{"compound": "AgGaBr4", "space_group": "Cmcm", "method": "DFT-LDA", "formation energy [eV per atom]": -0.9}
{"compound": "IrS2 (iridium disulfide)", "space_group": "Pa-3", "method": "PET-MAD-S 1.6 (machine-learned potential)", "formation energy [eV per atom]": -0.4, "expt.": "IrS2 (orthorhombic, Pnma): formation enthalpy = -133.1 kJ/mol (298 K)"}
{"compound": "Mo3WSe12", "space_group": "P4", "method": "PBE+D3(BJ)", "formation energy [eV per atom]": -0.1}
{"compound": "ZrGe", "space_group": "P63/mmc", "method": "PET-OMat-S (machine-learned potential)", "formation energy [eV per atom]": -0.6}
{"compound": "vulcanite copper monotelluride", "space_group": "Pmmn", "system": "freestanding sheet, 1L", "method": "r2SCAN meta-GGA", "remark": "doubtful: it includes the strain energy of another functional's geometry", "formation energy [eV per atom]": -0.1}
{"compound": "GeSiO4", "space_group": "C2", "method": "PW91", "remark": "doubtful: it includes the strain energy of another functional's geometry", "formation energy [eV per atom]": -2.2}
{"compound": "hexagonal lanthanum oxysulfide", "method": "SevenNet-l3i5 (machine-learned potential)", "formation energy [eV per atom]": -3.2, "expt.": "formation enthalpy = -1724 kJ/mol (powder, average of compiled experimental values)"}
{"compound": "In2AlGaO6", "space_group": "R3", "method": "DFT-LDA", "remark": "doubtful: it includes the strain energy of another functional's geometry", "formation energy [eV per atom]": -2.3}
{"compound": "In2Ga2AlSb5", "space_group": "C2221", "method": "DFT-LDA", "remark": "doubtful: it includes the strain energy of another functional's geometry", "formation energy [eV per atom]": -0.1}
{"compound": "InAl2As3", "space_group": "P3m1", "method": "PET-OMat-S (machine-learned potential)", "formation energy [eV per atom]": -0.4}
{"compound": "In4GaSb4P", "space_group": "Imm2", "method": "GGA-PBEsol", "formation energy [eV per atom]": -0.1}
{"compound": "NiAl3 (nickel trialuminide)", "space_group": "R-3m", "method": "GGA-PBE", "formation energy [eV per atom]": -0.2, "expt.": "NiAl3 (orthorhombic, Pnma): formation enthalpy = -36 kcal/mol (298 K)"}
{"compound": "Ta2O5 (tantalum pentoxide)", "space_group": "Pmmn", "method": "r2SCAN meta-GGA", "formation energy [eV per atom]": -3.1, "expt.": "Ta2O5 (phase not stated): formation enthalpy = -2050 kJ/mol (293 K)"}
{"compound": "B19 TiPt", "space_group": "Pmma", "method": "GGA-PBEsol", "formation energy [eV per atom]": -0.9}
{"compound": "Pb6Sn4Se3STe6", "space_group": "C2", "method": "GGA-PBEsol", "formation energy [eV per atom]": -0.4}
{"compound": "BaCaH4Ge2O8", "space_group": "I-4", "method": "MACE-MPA-0 (machine-learned potential)", "formation energy [eV per atom]": -2.0}
{"compound": "Al6P5N", "space_group": "P31m", "method": "PBEsol+D3", "remark": "doubtful: it includes the strain energy of another functional's geometry", "formation energy [eV per atom]": -0.7}
{"compound": "Sn3Ge", "space_group": "I-42d", "method": "GGA-PBEsol", "formation energy [eV per atom]": 0.0}
{"compound": "ZrMoWN3", "space_group": "Cmc21", "method": "DFT-LDA", "remark": "doubtful: it includes the strain energy of another functional's geometry", "formation energy [eV per atom]": -1.1}
{"compound": "rock-salt RbBr", "space_group": "Fm-3m", "method": "GGA-PBEsol", "formation energy [eV per atom]": -1.9, "expt.": "formation enthalpy = -389.1 kJ/mol, or -2.016 eV/atom (B1, 298 K)"}
{"compound": "BaSr2ZrTi2O9", "space_group": "P-3m1", "method": "GGA-PBEsol", "formation energy [eV per atom]": -3.3}
{"compound": "Hf3As2", "space_group": "C2/m", "method": "SevenNet-l3i5 (machine-learned potential)", "formation energy [eV per atom]": -0.9}
{"compound": "Cd3HgS4", "space_group": "Cm", "method": "PBEsol+D3(BJ)", "remark": "doubtful: it includes the strain energy of another functional's geometry", "formation energy [eV per atom]": -0.6}
{"compound": "HfZr2TiSi4", "space_group": "Pm", "method": "TPSS", "remark": "doubtful: it includes the strain energy of another functional's geometry", "formation energy [eV per atom]": -0.9}